First-principles data

Crystal & Space group & System & Theory & Remark & Result & measured \\
\hline
Mo & Im-3m & - & PBE & - & atomic volume 15.8 Å^3/atom & volume 15.58 Å³/atom (diffraction) \\
tetragonal ReMo3 & P4/mmm & - & PBEsol & - & calculated band gap Eg 0.00 eV & ReMo3 (A15, Pm-3n): band gap 0 eV (a metal, no gap) \\
SmCo2Ge2 & I4/mmm & -2.4% biaxial strain in the (001) plane, other dimensions held & PBEsol & - & magnetic moment per atom 1.16 μ_B/atom & - \\
cubic TaRuBa2O6 & Fm-3m & - & MACE-MPA-0 (machine-learned potential) & - & isotropic shear modulus μ (Hill approximation) 69.12 GPa; isotropic Young's modulus in the Voigt–Reuss–Hill (VRH) scheme 181.6 GPa; Poisson's ratio νH in the Hill approximation 0.314; speed of sound (longitudinal, polycrystalline) 5.700 km s⁻¹; isotropic aggregate VS 2.970 km s⁻¹; θD from the mean sound velocity 412.2 K & - \\
ZnPbSSe & R3m & - & PBEsol & - & ΔEf -0.46 eV atom⁻¹ & - \\
In3Al5N8 & P3m1 & +3% uniaxial strain along [0001] & PBE+D3 & - & calculated band gap Eg 0.34 eV & - \\
rhombohedral PbSiAs2 & R3m & 3 GPa & r2SCAN+D3(BJ) & - & dilatation ΔV/V -8.954 % & - \\
rhombohedral Al2GaInO6 & R3 & under biaxial strain of -2% in the (10-10) plane & PBE+D3(BJ) & doubtful & directionally averaged hole effective mass (harmonic mean) 1.796 m0 & - \\
trigonal Al2EuSi2 & P-3m1 & ε = +1.5% along [0001], all other strain components zero & WC & - & calculated band gap Eg 0.00 eV & - \\
tetragonal Ni6Pt5Mn & P4/mmm & under biaxial strain of -1% in the (001) plane & r2SCAN & - & atomic volume 12.9 Å^3/atom & - \\
B2 HfRu & Pm-3m & - & LAK & - & calculated band gap Eg 0.00 eV & - \\
ScMg2TaS6 & Fm-3m & - & PET-OMAD-S (machine-learned potential) & - & atomic volume 22.2 Å^3/atom & - \\
3C-SiC & F-43m & -2% biaxial strain in the (001) plane & Tersoff (force field) & - & E(ε) − E(0) 11.16 meV per atom; average in-plane stress (σxx + σyy)/2 (tensile > 0) -8.803 GPa & - \\
tetragonal Al2BiLaO6 & P42/mcm & under biaxial strain of -3% in the (001) plane & PET-OMat-S (machine-learned potential) & - & atomic volume 10.7 Å^3/atom & - \\
monoclinic NbBiZn2N4 & Pm & - & PBEsol & - & atomic volume 13.1 Å^3/atom & - \\
alpha-quartz BeF2 & P3121 & - & GW (G₀W₀@PBE) & - & calculated minimum direct energy gap 13.01 eV & - \\
hexagonal K6SbBi & P-6m2 & - & PET-MAD-S 1.6 (machine-learned potential) & without LO-TO splitting & highest-frequency Γ mode without LO–TO splitting 133 cm^-1 & - \\
tetragonal Y3Si6N11 & P4bm & - & PET-OMAD-S (machine-learned potential) & - & atomic volume 11.8 Å^3/atom & - \\
TiVGe2Si2 & C2 & - & RPBE & - & calculated band gap Eg 0.00 eV & - \\
monoclinic SnIn2Ag2 & Cm & - & LDA & - & atomic volume 21.0 Å^3/atom & - \\
trigonal In2AlGa3N6 & P31m & - & r2SCAN & - & static dielectric constant 10.7 & - \\
monoclinic AlIn3P2As2 & Cm & under biaxial strain of +1.5% in the (100) plane & LDA & - & average electron effective mass 0.04 m0 & - \\
Nb2S3Se & P-3m1 & P-3m1 order with 20% unlike pairs & PBE+D3(BJ) & - & energy per atom referenced to the P3m1-ordered phase with 20% unlike pairs 0.464 meV per atom & - \\
cubic LaAlO3 & Pm-3m & - & PBE & doubtful & directionally averaged hole effective mass (harmonic mean) 0.850 m0 & - \\